Calculated properties

compound  space group  system  functional  remark  result  experimental value
lanthanum chromite  #167  -  WC  not the ground state  largest local spin magnetic moment μ_spin 2.586 μ_B  LaCrO3 (Pnma): ordered moment = 2.8 μB (powder, for Cr, neutron diffraction)
lanthanum chromate(V)  #88  -  DFT-HSE06  -  largest local spin magnetic moment μ_spin 0.838 μ_B  -
LiRuF6  #149  -  DFT-r2SCAN  -  largest local spin magnetic moment μ_spin 1.832 μ_B  -
La2GaCoO6  #148  on the lattice of La2InGaO6  DFT-HSE06  -  largest local spin magnetic moment μ_spin 3.191 μ_B  -
CaInVF6  #149  -2.25% uniaxial strain along [0001]  WC  -  largest local spin magnetic moment μ_spin 1.809 μ_B  -
RbCoF6  #166  on the lattice of RbIrF6  HSEsol  -  largest local spin magnetic moment μ_spin 1.668 μ_B  -
Cs2LiMoF6  #225  -  PBEsol+SOC  -  largest local spin magnetic moment μ_spin 2.500 μ_B; maximum on-site orbital magnetic moment (absolute value) 0.078 μ_B  -
AgCuF6  #149  +2.4% shear strain between [11-20] and [1-100]  DFT-HSE06  -  largest local spin magnetic moment μ_spin 1.250 μ_B; E(ε) − E(0) 0.673 meV per atom; tangential stress 0.786 GPa  -
MgNiO2  #47  -  DD-RSH-CAM  -  largest local spin magnetic moment μ_spin 1.813 μ_B  -
H4FeO2Br2  #12  -  HLE16  -  largest local spin magnetic moment μ_spin 3.593 μ_B  -
Cd3HgMn2Te6  #156  on the lattice of Cd3HgZn2Te6  r2SCAN+rVV10  -  largest local spin magnetic moment μ_spin 4.538 μ_B  -
La2CrMoO8  C2  +3% uniaxial strain along [001]  DFT-r2SCAN  -  largest local spin magnetic moment μ_spin 1.611 μ_B  -
gadolinium pyrosilicate  #12  -  DFT-HSE06  -  largest local spin magnetic moment μ_spin 6.933 μ_B  -
VPd2Al  #225  -  DFT-PBEsol  not the ground state  largest local spin magnetic moment μ_spin 1.516 μ_B  -
nickel metasilicate  #148  -1.5% uniaxial strain along [0001]  PBEsol+U+SOC  -  largest local spin magnetic moment μ_spin 1.753 μ_B; maximum on-site orbital magnetic moment (absolute value) 0.172 μ_B  -
MnZn3Te4  #111  +1.6% biaxial strain in the (110) plane  WC  -  largest local spin magnetic moment μ_spin 4.114 μ_B  -
Ba2CuNiO4  C2/m  -  LDA+U  -  largest local spin magnetic moment μ_spin 0.580 μ_B  -
IrPt5Ni3  #157  -  DFT (LDA)  doubtful: the smearing may have much effect on the result  largest local spin magnetic moment μ_spin 0.528 μ_B  -
vanadium ditelluride  #187  -  vdW-DF-cx  -  largest local spin magnetic moment μ_spin 0.947 μ_B  -
CaCoS2O8  #12  -  DFT (LDA)  -  largest local spin magnetic moment μ_spin 2.660 μ_B  -
CoSnCl5F  #1  at 2 GPa  PBEsol+U  -  largest local spin magnetic moment μ_spin 2.692 μ_B  -
AgCr2BiBr8  #97  -  DFT-HSE06  not the ground state; doubtful: two programs disagree under PBEsol  largest local spin magnetic moment μ_spin 3.717 μ_B  -
NaRhF6  #148  -  DFT-HSE06  -  largest local spin magnetic moment μ_spin 1.187 μ_B  -
CaMgVI6  #149  +2% biaxial strain in the (0001) plane  r2SCAN+D3(BJ)+SOC  -  largest local spin magnetic moment μ_spin 2.669 μ_B; maximum on-site orbital magnetic moment (absolute value) 0.013 μ_B  -